Computed values

| Crystal | Symmetry | System | lab value | Method | Remark | Result |
|---|---|---|---|---|---|---|
| MoSi₇C₈ | No. 156 | In-for-Si substitution (site 4 of 7), 14.3% In doping | - | hybrid DFT (HSE06) | - | average DOS within approximately ±0.4 eV of the Fermi level 0.115 states/eV per atom |
| Mg2RhNiSb2 | Ibam | (010) surface, 6.2 Å film | - | HISS | doubtful: it includes the strain energy of another functional's geometry | γ_surf 0.69 J m⁻² |
| TlF | Pbcm | sheet, 1 layer | - | DFT (LDA) | - | calculated E_gap 3.41 eV |
| In3Se | R-3m | (10-10) surface, 6.8 Å film | - | HISS | - | calculated E_gap 0.00 eV |
| SrPd₂GeP | No. 107 | Pt-for-Pd substitution, on 1 of 10 sublattice sites | - | DFT (r2SCAN) | - | a 4.330 Å; c 9.997 Å; mean distance between the dopant and its 4 nearest neighbours 2.483 Å; change in cell volume per atom 0.174 % |
| Y2ZrZn3 | P-3m1 | (10-10) surface, 4.2 Å film | - | DFT (r2SCAN) | - | ⟨d_NN⟩ 2.871 Å; separation of the film's two opposite outermost atomic planes 2.956 Å; shortest nearest-neighbor distance 2.843 Å |
| Sr₃Ir₂Ga₄(010) slab | No. 12 | 4.5-Å-thick slab | - | vdW-DF | - | work function φ 2.35 eV |
| In₆AlP₇ | No. 5 | Pb-for-In substitution (site 3 of 3), on 1 of 12 sublattice sites | - | hybrid DFT (HSE06) | doubtful: it includes the strain energy of another functional's geometry | substitution energy 1.82 eV |
| chloromagnesite (magnesium chloride) | - | 2D sheet, 1-layer | - | rev-vdW-DF2 | - | direction-averaged hole mass m_h (harmonic mean) 0.970 mₑ |
| ordered BiAsSe₂Te₀.₅S₀.₅ | No. 10 | - | - | MS0 | doubtful: it includes the strain energy of another functional's geometry | energy relative to the composition-weighted average of BiAsSe₂Te and BiAsSe₂S in their R3̄m forms 11.20 meV per atom |
| Fe2Pd5Pt | I4/mmm | - | - | EAM (force field) | - | polycrystalline shear wave velocity 2.269 km s⁻¹; θ_D from elastic constants 315.8 K |
| Mg₃PdAu | No. 63 | - | - | hybrid DFT (HSE06) | - | average DOS within approximately ±0.2 eV of the Fermi level 0.248 states/eV per atom |
| TiNb₂B₂ | No. 127 | - | - | DFT-PBEsol | without LO-TO splitting | highest phonon wavenumber at q = 0 (without LO–TO splitting) 698 cm⁻¹ |
| SnSi5Ge6 | P2 | As substituting for Ge (next to 3 Si and 1 Sn), 1 in 12 | - | LDA+SOC | doubtful: it includes the strain energy of another functional's geometry | substitution energy 0.39 eV |
| BaSrCrO₄(010) slab | No. 11 | 11.5-Å-thick slab | - | HSEsol | - | maximum spin magnetic moment on a single atom 1.611 Bohr magnetons |
| Re2SSeTe2 | - | Po substituting for S in a sheet, 1 in 6 | - | MVS | doubtful | electron affinity (EA) 4.28 eV |
| InGa₄AlSb₆ | No. 6 | Sn-for-Al substitution, on 1 of 4 sublattice sites | - | PET-OMat-S (machine-learned potential) | - | substitution energy 0.51 eV |
| CdIrRhAl | No. 216 | - | - | PET-OMat-S (machine-learned potential) | - | cell volume per atom 15.3 Å³ per atom |
| Sc2Te3 | C2/m | - | Sc2Te3 (Fddd): volume 29.41 Å³/atom (298 K, diffraction) | DFT-PBEsol | - | cell volume per atom 28.5 Å³ per atom |
| Nb₄CoNi₇ | No. 164 | - | - | PET-OMat-S (machine-learned potential) | - | Voigt–Reuss–Hill shear modulus 80.19 GPa; Hill-averaged Young's modulus 211.9 GPa; highest Gamma-point phonon wavenumber of the calculated cell 373.3 cm⁻¹; energy relative to the composition-weighted average of NbCo₂ and NbNi₂ in their P63/mmc forms 4.526 meV per atom; ν_VRH 0.321; isotropic aggregate V_P 5.828 km s⁻¹ |
| LuSi₂NbO₈ | No. 82 | Al-for-Si substitution (site 2 of 2), on 1 of 8 sublattice sites | - | DFT (r2SCAN) | - | a 4.737 Å; c 10.53 Å; mean distance between the dopant and its 4 nearest neighbours 1.774 Å; change in cell volume per atom 0.552 % |
| Fe₄Co₄PtNi | No. 99 | Mo-for-Fe substitution (site 1 of 4), on 1 of 16 sublattice sites | - | DFT (r2SCAN) | - | average DOS within approximately ±0.4 eV of the Fermi level 0.509 states/eV per atom; spin polarization around the Fermi energy -33.74 %; maximum spin magnetic moment on a single atom 3.144 Bohr magnetons |
| TaNbCo5Ni | P4/mmm | Fe substituting for Co (next to 8 Co and 4 Nb), 1 in 20 | - | BEEF-vdW | - | average DOS within approximately ±0.4 eV of the Fermi level 0.905 states/eV per atom; spin polarization around the Fermi energy -33.05 %; total magnetic moment per cell 10.25 Bohr magnetons; maximum spin magnetic moment on a single atom 1.818 Bohr magnetons |
| CoV | - | film with its surfaces parallel to the (110) planes, around 10 Å in thickness | - | DFT (r2SCAN) | - | work function φ 4.68 eV |